Computed values

According to HSE06, TlAc(BO3)2 (#15) has a calculated direct band gap of 2.98 eV, a calculated SOC-corrected band gap of 2.65 eV and a calculated minimum direct band gap with spin-orbit coupling of 2.97 eV.

At the HSE06 level, LiZnPdF6 (#102) shows a calculated direct band gap of 2.37 eV.

When Ba2In2O5 (Ima2) is measured, the optical gap is 2.94 eV (at an unstated temperature, by diffuse reflectance spectroscopy, on a polycrystal). According to GW (G0W0 from r²SCAN), Ba2In2O5 (#15) has a calculated direct band gap of 2.42 eV, a quasiparticle residue at the top of the valence band of 0.76, a CBM quasiparticle weight Z of 0.82, a calculated SOC-corrected band gap of 2.42 eV and a calculated minimum direct band gap with spin-orbit coupling of 2.42 eV.

Measurements on AlH3 (R-3c) find an optical gap of 3.72 eV (powder, UV-vis diffuse reflectance absorption edge). At the HSE06 level, α′-AlH3 shows a calculated direct band gap of 4.49 eV and a calculated SOC-corrected band gap of 4.06 eV.

At the HSE06 level, perovskite CsCaH3 shows a calculated direct band gap of 4.30 eV and a calculated SOC-corrected band gap of 4.26 eV.

At the r2SCAN level, CeGaSbO6 (#163) shows a calculated direct band gap of 1.88 eV and a calculated SOC-corrected band gap of 1.77 eV.

At the HSE06 level, RbAu(SO4)2 (#12) shows a calculated direct band gap of 2.96 eV, a calculated SOC-corrected band gap of 3.05 eV and a calculated minimum direct band gap with spin-orbit coupling of 3.05 eV.

According to HSE06, Na5YW4O16 (#88) has a calculated direct band gap of 6.19 eV, a calculated SOC-corrected band gap of 6.15 eV and a calculated minimum direct band gap with spin-orbit coupling of 6.15 eV.

According to HSE06, BaAlBO4 (Cm) has a calculated direct band gap of 6.10 eV and a calculated SOC-corrected band gap of 6.06 eV.

According to HSE06, K2PmTbSe4 (#10) (remark: 4f levels left out) has a calculated direct band gap of 2.64 eV.

At the HSE06 level, triclinic SmBO3 (remark: 4f levels left out) shows a calculated direct band gap of 7.10 eV.

At the HSE06 level, Tl3Nd2DyS6 (#12) (remark: 4f levels left out) shows a calculated direct band gap of 2.67 eV, a calculated SOC-corrected band gap of 2.17 eV and a calculated minimum direct band gap with spin-orbit coupling of 2.50 eV.

At the r2SCAN level, Rb3K2TlF6 (#12) shows a calculated direct band gap of 4.69 eV and a calculated SOC-corrected band gap of 4.39 eV.

At the HSE06 level, Ba2BeAs2 (Ibam) shows a calculated direct band gap of 1.12 eV and a calculated SOC-corrected band gap of 1.05 eV.

At the HSE06 level, HfTaN3 (#62) shows a calculated direct band gap of 0.53 eV, a calculated SOC-corrected band gap of 0.55 eV and a calculated minimum direct band gap with spin-orbit coupling of 0.55 eV.

At the HSE06 level, Rb2KEuI6 (#12) shows a calculated direct band gap of 0.76 eV.